Calculated properties

orthorhombic CdMgS<sub>2</sub>O<sub>8</sub> (Amm2)
functional: PBEsol+D3(BJ)
remark: doubtful
direction-averaged hole mass m<sub>h</sub> (harmonic mean): 2.801 m₀

NaLi2CuO2 (I4mm)
functional: PBEsol
mean atomic volume: 12 Å³/atom

GaTe, sheet, +6% uniaxial strain in its plane, at right angles to a shortest lattice vector, other dimensions held
functional: r2SCAN
electron affinity: 4.0 eV

orthorhombic CdPb<sub>2</sub>SSe<sub>2</sub> (Immm)
functional: MACE-MPA-0 (machine-learned potential)
frequency of the lowest Γ-point optical mode (negative values denote imaginary frequencies): -66.55 cm^-1

orthorhombic CdB<sub>4</sub>Ge (Pmmm)
functional: r2SCAN
ρ<sub>calc</sub>: 5.871 g/cc
average nearest-neighbor distance: 2.069 Å
lattice constant a: 3.105 Å
b lattice parameter: 3.846 Å
lattice constant c: 5.408 Å
average Ge-site bond length (12 nearest neighbors): 2.629 Å

monoclinic scandium titanium oxide Sc<sub>2</sub>Ti<sub>2</sub>O<sub>7</sub> (C2/m), uniaxial strain ε = +0.75% along [100]
functional: MACE-MPA-0 (machine-learned potential)
mean atomic volume: 14 Å³/atom

rhombohedral CrTiCSi (R3m)
functional: PBEsol
mean atomic volume: 12 Å³/atom

AlB2-type chromium diboride, at p = 16 GPa
functional: AM05
DOS within ~0.2 eV of E<sub>F</sub>: 0.711 states/eV per atom
mean carrier speed at the Fermi energy: 3.196 10⁵ m/s
maximum local spin moment: 0.055 Bohr magnetons
experiment: CrB2 (P6/mmm): ordered moment 0.5 μB (for Cr, in a cycloidal order, by neutron scattering, on a very thin sample)

hexagonal aluminum phosphide (AlP) (P6<sub>3</sub>mc), in the AlAs lattice
functional: PBEsol0
calculated energy gap: 3.5 eV
experiment: unstrained AlP (F-43m): band gap 2.45 eV (300 K)

trigonal yttrium scandium indium nitride YScInN<sub>3</sub> (P3m1), shear strain of +1.2% between the [11-20] and [0001] directions
functional: PBE
strain energy: 0.474 meV per atom
shear stress: 0.941 GPa

Na2Si2O5 (P4/mmm)
functional: PBE0@PBE
calculated direct band gap: 5.224 eV

NaTaO2S (P4/mmm)
functional: PBEsol
frequency of the lowest Γ-point optical mode (negative values denote imaginary frequencies): -133.5 cm^-1

wurtzite AlN (P63mc), +0.8% uniaxial strain along [11-20]
functional: GW (G₀W₀@LDA)
calculated direct band gap: 5.784 eV
experiment: unstrained AlN (wurtzite, P63mc): band gap 6.23 eV (direct)

CuMgO2 (P-6m2, no. 187)
functional: LDA
DOS within ~0.2 eV of E<sub>F</sub>: 0.455 states/eV per atom
mean carrier speed at the Fermi energy: 2.842 10⁵ m/s

tetragonal lead hafnium tin oxide Pb<sub>2</sub>HfSnO<sub>6</sub> (I4/m)
functional: MACE-MPA-0 (machine-learned potential)
remark: without LO-TO splitting
highest Γ-point phonon frequency: 722 cm^-1

hexagonal niobium indium carbide (Nb<sub>2</sub>InC) (P6<sub>3</sub>/mmc), in the Hf<sub>2</sub>InC lattice
functional: optB88-vdW
DOS within ~0.2 eV of E<sub>F</sub>: 0.554 states/eV per atom